DFT results

PBE gives WRu3 (space group Pm-3m, No. 221) a V/N of 14.3 Å³ per atom. r²SCAN+rVV10 predicts that Sr3Zr2O7 (space group I4/mmm, No. 139) has an E_form of -3.52 eV/atom. r²SCAN+SOC gives cubic NaTaO3 (+1.5% shear strain between [110] and [001]) a calculated band gap Eg of 2.64 eV. Experiment gives unstrained NaTaO3 (perovskite, Pnma) a band gap of 4.0 eV (powder, diffuse reflectance). PET-OMAD-S (machine-learned potential) predicts that HfTa3C4 (space group Pm-3m, No. 221) (at 7.5 GPa) (remark: without LO-TO splitting) has a highest-frequency Γ mode without LO–TO splitting of 682 cm^-1. mBJ gives Pb2ZrHfO6 (space group P4mm) an electron effective mass m* of 0.37 m0. PBE0@PBE predicts that SnGeSi6 (space group Cm, No. 8) (+0.8% biaxial strain in the (010) plane) has a calculated band gap Eg of 1.46 eV. PET-OMAD-S (machine-learned potential) predicts that K4P3I3 (space group Cm, No. 8) (remark: without LO-TO splitting) has a highest-frequency Γ mode without LO–TO splitting of 811 cm^-1. PBE0@PBE predicts that a nanosheet of Ba3SO6 has a calculated band gap Eg of 5.15 eV. PBE gives diamond-cubic Ge a V/N of 24.2 Å³ per atom. Experimentally, Ge (Fd-3m) has a volume of 22.63 Å³/atom (298 K, diffraction). vdW-DF-cx gives 4H-ZnS a V/N of 19.3 Å³ per atom. Experiment gives it a volume of 19.81 Å³/atom (4-layer polytype, diffraction). PBEsol gives AlTaO4 (space group C2/m) a frequency of the lowest Γ-point optical mode (negative values denote imaginary frequencies) of 93.72 cm^-1, an average high-frequency dielectric constant of 3.931 and an orientationally averaged refractive index in the long-wavelength limit of 1.983. PET-OMat-S (machine-learned potential) predicts that TaMoGeSi3 (space group P4mm, No. 99) has a bulk modulus B0 of 178 GPa. MACE-MPA-0 (machine-learned potential) gives CrTiN2 (space group P63/mmc) a GH of 102.2 GPa, a VRH Young's modulus of 266.3 GPa, a second-order elastic constant C11 of 368.1 GPa, a second-order elastic constant C12 of 125.8 GPa, a second-order elastic constant C13 of 159.3 GPa and a second-order elastic constant C33 of 401.2 GPa. PBEsol predicts that Ba2ZrTiO6 (space group P4/mmm, No. 123) (+3.6% shear strain between [100] and [001]) (remark: doubtful) has a directionally averaged hole effective mass (harmonic mean) of 1.239 m0. PET-OMat-S (machine-learned potential) predicts that Na2Mn2AsSb (space group P4mm, No. 99) (remark: doubtful: it relaxed to a cell whose proportions differ from the given one's by over 8%) has an E_form of -0.20 eV/atom. PBE gives LuNaSSe (space group I41md, No. 109) (+1% uniaxial strain along [110]) a frequency of the lowest Γ-point optical mode (negative values denote imaginary frequencies) of 50.64 cm^-1, an average high-frequency dielectric constant of 6.081 and an orientationally averaged refractive index in the long-wavelength limit of 2.466. r2SCAN gives Hf3SnO8 (space group P-4m2, No. 115) (remark: doubtful: it includes the strain energy of another functional's geometry) an E_form of -3.23 eV/atom. rev-vdW-DF2 predicts that C (space group R-3m, No. 166) (+1.6% biaxial strain in the (0001) plane, other dimensions held) has a frequency of the lowest Γ-point optical mode (negative values denote imaginary frequencies) of 16.04 cm^-1. PBE predicts that Ir3Si (space group Pm-3m, No. 221) has an electronic DOS in a window of about ±0.2 eV centered on the Fermi energy of 0.978 states/eV per atom, an avg. Fermi velocity vF of 2.819 10⁵ m/s, a GH of 134.4 GPa, a VRH Young's modulus of 351.0 GPa, a second-order elastic constant C11 of 428.9 GPa and a second-order elastic constant C12 of 236.6 GPa. PET-OMat-S (machine-learned potential) gives In3GaAs2Sb2 (space group R3m, No. 160) (-1% uniaxial strain along [11-20]) a V/N of 31.3 Å³ per atom. PBEsol predicts that InAl3O6 (space group R-3) has a frequency of the lowest Γ-point optical mode (negative values denote imaginary frequencies) of 162.2 cm^-1 and an average high-frequency dielectric constant of 3.428. PBE+D3(BJ) predicts that wurtzite AlN (space group P63mc, No. 186) (-0.8% biaxial strain in the (10-10) plane) has a frequency of the lowest Γ-point optical mode (negative values denote imaginary frequencies) of 236.6 cm^-1 and an average high-frequency dielectric constant of 4.480. Experiment gives unstrained AlN (P63mc) an electronic permittivity of 4.6. RPBE gives Cs2SiF6 (space group Fm-3m, No. 225) a V/N of 23.2 Å³ per atom. Experiment gives Cs2SiF6 (Fm-3m) a volume of 19.52 Å³/atom (diffraction). PBEsol gives MoCo2Al (space group P4/mmm, No. 123) (on the lattice of TiCo2Al) (remark: doubtful) an elastic-constant Debye temperature TD of 422.0 K.